Formula	Symmetry	System	experiment	Theory	Remark	Result
tetragonal CaCd<sub>4</sub>Zn<sub>2</sub>	No. 139	-	-	N12	-	electronic density of states near the Fermi level (within about 0.2 eV) 0.294 states/eV per atom
tetragonal BaCaCu	No. 129	-	-	hybrid DFT (HSE06)	-	atomic volume 35.1 Å^3/atom
cubic Au<sub>2</sub>TiAl	No. 225	-	-	EAM (force field)	-	atomic volume 17.9 Å^3/atom
triclinic InS<sub>3</sub>	No. 1	-	-	DFT-LDA	-	atomic volume 23.4 Å^3/atom
hexagonal Cu<sub>3</sub>Ag	No. 187	-	-	EAM (force field)	-	Voigt–Reuss–Hill shear modulus 23.27 GPa; aggregate Young's modulus Y (VRH) 65.39 GPa; elastic constant C<sub>11</sub> 138.8 GPa; elastic constant C<sub>12</sub> 106.6 GPa; elastic constant C<sub>13</sub> 86.44 GPa; elastic constant C<sub>33</sub> 206.0 GPa
monoclinic C<sub>2</sub>H<sub>6</sub>Zn	No. 14	at 1.5 GPa	-	r²SCAN+D3(BJ)	-	softest optical mode frequency at q = 0 (negative if unstable) 63.30 cm⁻¹
rhombohedral Cd<sub>2</sub>Zn<sub>3</sub>S<sub>5</sub>	No. 160	-	-	DFT (PBEsol)	-	calculated bandgap energy 1.30 eV
monoclinic Ag<sub>2</sub>HgGeS<sub>2</sub>Te<sub>2</sub>	No. 5	-3% uniaxial strain along [010]	-	DFT-LDA	-	atomic volume 25.5 Å^3/atom
tetragonal Zr<sub>6</sub>WPt	No. 139	at 3 GPa	-	DFT (r2SCAN)	without LO-TO splitting	top zone-centre optical mode 208 cm⁻¹
rhombohedral vanadium diboride	No. 166	+0.8% uniaxial strain along [0001]	-	SevenNet-0 (machine-learned potential)	without LO-TO splitting	top zone-centre optical mode 977 cm⁻¹
rhombohedral Sc<sub>3</sub>AlN<sub>4</sub>	No. 166	-	-	PBEsol on HSE06 bands + spin-orbit coupling	-	hole mobility perpendicular to the c axis at 300 K 305.5 cm²/(V s); out-of-plane (c-axis) hole mobility at 300 K 671.1 cm²/(V s); average hole mobility in the strained plane at 300 K 305.5 cm²/(V s); μ<sub>h</sub> (300 K, perpendicular to the strained plane) 671.1 cm²/(V s)
tetragonal CdZnSi<sub>2</sub>As<sub>4</sub>	No. 82	+2% biaxial strain in the (100) plane	-	PBEsol+D3	-	softest optical mode frequency at q = 0 (negative if unstable) 52.62 cm⁻¹
tetragonal Cd<sub>2</sub>SnPbAs<sub>4</sub>	No. 121	-	-	DFT-LDA	-	electronic density of states near the Fermi level (within about 0.2 eV) 0.115 states/eV per atom
trigonal Sn<sub>2</sub>PtS<sub>3</sub>Te<sub>3</sub>	No. 156	-	-	rVV10	-	softest optical mode frequency at q = 0 (negative if unstable) 19.35 cm⁻¹
TaSi2C3	P3m1	-	-	DFT (PBEsol)	without LO-TO splitting	top zone-centre optical mode 785 cm⁻¹
orthorhombic Sc<sub>4</sub>PAs<sub>3</sub>	No. 65	+1.5% uniaxial strain along [010]	-	DFT (PBEsol)	without LO-TO splitting	top zone-centre optical mode 299 cm⁻¹
Zn2SiO4	Cmmm	-	-	PBEsol+D3(BJ)	doubtful	hole eff. mass (directional harmonic avg.) 1.140 m0
monoclinic ScPt<sub>2</sub>Si<sub>2</sub>	No. 12	-	-	MACE-MPA-0 (machine-learned potential)	without LO-TO splitting	top zone-centre optical mode 428 cm⁻¹
rhombohedral Hf<sub>2</sub>ZnN	No. 166	-	-	DFT (r2SCAN)	-	atomic volume 15.4 Å^3/atom
MgYAlPb2	P3m1	-	-	DFT-LDA	-	E<sub>f</sub> -0.22 eV per atom
orthorhombic YAgTe<sub>2</sub>	No. 19	-	-	DFT (r2SCAN)	-	atomic volume 30.1 Å^3/atom
monoclinic Na<sub>2</sub>SnCl<sub>5</sub>F	No. 8	-	-	hybrid DFT (HSE06)	-	calculated bandgap energy 4.07 eV
trigonal CaScAg<sub>2</sub>Pb<sub>2</sub>	No. 164	-	-	PET-OMat-S (machine-learned potential)	-	atomic volume 24.9 Å^3/atom
tetragonal Ir<sub>6</sub>SiGe	No. 121	-	-	DFT (r2SCAN)	-	atomic volume 14.0 Å^3/atom
Hg2ZnSeTe2	Imm2	-3.6% uniaxial strain along [100], other dimensions held	-	DFT (r2SCAN)	without LO-TO splitting	top zone-centre optical mode 191 cm⁻¹
Na2TlInBr4	P2/m	-	-	DFT (r2SCAN)	-	hole eff. mass (directional harmonic avg.) 0.843 m0
PdGeTe4	P2/m	-	-	hybrid DFT (HSE06)	-	electronic density of states near the Fermi level (within about 0.2 eV) 0.434 states/eV per atom
B19 TiAu	No. 51	-2% biaxial strain in the (100) plane	unstrained TiAu (orthorhombic Pmma): ordered moment 0.15 μB (for Ti, neutron diffraction)	DFT (r2SCAN)	-	electronic density of states near the Fermi level (within about 0.2 eV) 0.724 states/eV per atom; mean Fermi speed 3.702 10⁵ m/s; spin polarization ratio near the Fermi energy 20.19 %; maximum local spin moment 0.957 Bohr magnetons; E<sub>strained</sub> − E<sub>unstrained</sub> 12.61 meV atom⁻¹; ⟨σ<sub>∥</sub>⟩ (tension positive) -6.331 GPa
cubic Mg<sub>6</sub>TiO<sub>8</sub>	No. 225	-	-	LDA+U	doubtful	effective mass of electrons 2.76 m0
monoclinic Cd<sub>3</sub>Zn<sub>3</sub>S<sub>2</sub>Te<sub>4</sub>	No. 8	-	-	r²SCAN+D3(BJ)-ATM	-	atomic volume 28.1 Å^3/atom
orthorhombic MnCo	No. 51	+1% biaxial strain in the (001) plane, other dimensions held	-	HSEsol	-	calculated bandgap energy 0.00 eV
TiV2Ga3	Cmmm	+1.2% uniaxial strain along [010]	-	DFT (PBEsol)	-	atomic volume 14.0 Å^3/atom